Calculated properties

crystal; symmetry; case; experiment; theory; result
rock-salt mercury monoxide; Fm-3m; -; HgO (montroydite, orthorhombic, Pnma): density 11.14 g/cm³; r²SCAN+D3(BJ); "theoretical density 12.55 g cm⁻³; nearest-neighbor distance averaged over all atoms 2.429 Å; unit-cell parameter a 4.857 Å; shortest Hg–X distance (X any atom) 2.429 Å"
GeSc2Te4; I-4m2; -; -; DFT-PBEsol; "theoretical density 5.735 g cm⁻³; nearest-neighbor distance averaged over all atoms 2.880 Å; unit-cell parameter a 5.816 Å; lattice constant c 11.52 Å; mean distance between the scandium site and the 6 closest atoms 2.897 Å"
PtAg5; P-3m1; -; -; DFT-PBEsol; "theoretical density 12.54 g cm⁻³; nearest-neighbor distance averaged over all atoms 2.822 Å; unit-cell parameter a 2.822 Å; lattice constant c 14.10 Å; mean distance between the silver site and the 12 closest atoms 2.843 Å"
Au2PbSnO4; P-3m1; -; -; DFT (LDA); theoretical density 10.11 g cm⁻³
Fe2PtPd; P4/mmm; -; -; DFT-PBE; "theoretical density 12.33 g cm⁻³; nearest-neighbor distance averaged over all atoms 2.689 Å; unit-cell parameter a 2.720 Å; lattice constant c 7.525 Å; mean distance between the platinum site and the 12 closest atoms 2.699 Å"
B2 AlRu; -; -; density 7.87 g/cm³ (CsCl type (B2), theoretical density), a = 2.992 Å (diffraction); DFT (r2SCAN); "theoretical density 8.010 g cm⁻³; nearest-neighbor distance averaged over all atoms 2.583 Å; unit-cell parameter a 2.983 Å; mean distance between the aluminum site and the 8 closest atoms 2.583 Å"
Y2Sc3GaN6; C2/m; -; -; DFT-PBE; "theoretical density 5.219 g cm⁻³; nearest-neighbor distance averaged over all atoms 2.247 Å; unit-cell parameter a 5.730 Å; lattice constant b 9.749 Å; lattice constant c 5.678 Å; β (conventional cell) 110.7 °"
PrLaAl2Si2; Imm2; -; -; DFT-PBE; "theoretical density 4.815 g cm⁻³; nearest-neighbor distance averaged over all atoms 2.715 Å; unit-cell parameter a 4.275 Å; lattice constant b 4.277 Å; lattice constant c 14.71 Å; mean distance between the praseodymium site and the 12 closest atoms 3.256 Å"
In2GaSb3; I-4m2; -; -; DFT-PBEsol; "theoretical density 5.646 g cm⁻³; nearest-neighbor distance averaged over all atoms 2.746 Å; unit-cell parameter a 4.518 Å; lattice constant c 19.15 Å; mean distance between the antimony site and the 4 closest atoms 2.767 Å"
CdHgBe3Se5; Imm2; -; -; DFT-PBE; "theoretical density 5.592 g cm⁻³; nearest-neighbor distance averaged over all atoms 2.355 Å; unit-cell parameter a 3.874 Å; lattice constant b 3.874 Å; lattice constant c 29.08 Å; mean distance between the beryllium site and the 4 closest atoms 2.286 Å"
Sr2ZrHfO6; P4/mcc; -; -; DFT-PBEsol; "theoretical density 6.609 g cm⁻³; nearest-neighbor distance averaged over all atoms 2.174 Å; unit-cell parameter a 5.726 Å; lattice constant c 8.290 Å"
SiTi; Fm-3m; -; SiTi (orthorhombic, Pnma): density 4.34 g/cm³ (printed as specific gravity); DFT-PBE; "theoretical density 3.822 g cm⁻³; nearest-neighbor distance averaged over all atoms 2.546 Å; unit-cell parameter a 5.092 Å; mean distance between the titanium site and the 6 closest atoms 2.546 Å"
CoNiSi4; Fd-3m; -; -; DFT-PBE; "theoretical density 4.894 g cm⁻³; nearest-neighbor distance averaged over all atoms 2.315 Å; unit-cell parameter a 10.77 Å"
gallium mononitride; -; -; density 6.11 g/cm³, a = 3.19, c = 5.189 Å (wurtzite, 298 K); DFT-PBE; "theoretical density 5.916 g cm⁻³; nearest-neighbor distance averaged over all atoms 1.967 Å; unit-cell parameter a 3.218 Å; lattice constant c 5.242 Å; mean distance between the gallium site and the 4 closest atoms 1.969 Å"
ScBN2; Cmm2; -; -; rev-vdW-DF2; "theoretical density 2.624 g cm⁻³; nearest-neighbor distance averaged over all atoms 1.602 Å; unit-cell parameter a 2.831 Å; lattice constant b 6.784 Å; lattice constant c 5.522 Å; mean distance between the scandium site and the 3 closest atoms 1.980 Å"
cubic yttrium(III) hydride; -; (001) biaxial strain, ε = +1.2%; unstrained YH3 (hexagonal, P-3c1): density 3.946 g/cm³; DFT-PBEsol; "theoretical density 4.591 g cm⁻³; nearest-neighbor distance averaged over all atoms 2.211 Å; shortest center-to-vertex distance in the H coordination polyhedron 2.211 Å; distance from H to its farthest first-shell neighbor 2.211 Å; ε⊥ (normal to the (001) plane) -2.150 %"